Ca2CdP2 (calcium cadmium phosphide) (space group Cmc2_1, #36) was studied in r2SCAN, without spin-orbit coupling, over all directions, where its electron band mass equals 0.46 m0.

The (110) surface of YbNiBi (space group F-43m) was studied in r2SCAN+rVV10, where its surface energy σ equals 1.21 J m-2.

Within r2SCAN+rVV10, against HSE06's band edges, the point defect Si_{Te} in ordered MgTe0.25Se0.5S0.25 (space group P-4m2, #115) is found to have a donor ionisation energy (EC − ED) of 1.89 eV, an acceptor level above the VBM of 1.97 eV, a depth of the deepest CTL from the closest band edge of 0.98 eV, a peak emission energy Eem of the defect of 0.56 eV and a classical carrier capture barrier ΔEb of 0.06 eV.

Within r2SCAN meta-GGA, the (110) surface of Y4TiN5 (yttrium titanium nitride) (space group I4/mmm, #139) is found to have a surface energy σ of 0.89 J m-2.

chalcopyrite silver aluminium diselenide (space group I-42d, #122) (start: r²SCAN) was studied in GW (G0W0@r2SCAN), where its calculated electronic band gap equals 2.61 eV. Experiment gives AgAlSe2 (I-42d) a band gap of 2.55 eV.

Within HSE06+D3, zinc-blende aluminum monophosphide is found to have a calculated smallest direct gap of 4.45 eV, a mass density of 2.42 g/cm3 and an energy above the lowest-energy combination of other phases of -483 meV atom⁻¹. When it is measured, the smallest direct gap is 3.62 eV (zincblende, 300 K, excitonic gap, photoluminescence) and the density is 2.4 g/cm³ (cubic, 300 K).

LuInO3 (space group Ibca) was studied in r2SCAN meta-GGA, where its calculated smallest direct gap equals 2.62 eV.

Within r2SCAN+D4, ordered GeSe0.5S0.5 (space group P2_1/m, #11) is found to have a modulus of rigidity of 21 GPa and a modulus of elasticity in tension of 49 GPa.

Within r2SCANh, CaMg2N2 (calcium magnesium nitride) (space group P-3m1, #164) is found to have a calculated smallest direct gap of 3.42 eV, a mass density of 2.98 g/cm3 and an energy above the lowest-energy combination of other phases of -51 meV atom⁻¹. Measurements on it find a band gap of 3.2 eV (trigonal P-3m1, powder, 300 K, diffuse reflectance).

Within r2SCAN meta-GGA, Al54AsN53 (space group R3, #146) is found to have a magnetic moment of 0.00 Bohr magnetons per atom.

Within r2SCAN meta-GGA, the Mn-Fe-Ga compound Mn3FeGa2 (space group Cm, #8) (remark: the magnetic order is undecided) is found to have a magnetic moment of 0.00 Bohr magnetons per atom.

Within r2SCAN meta-GGA, AgZn3InS5 (space group P1) is found to have a bulk elastic modulus of 70 GPa.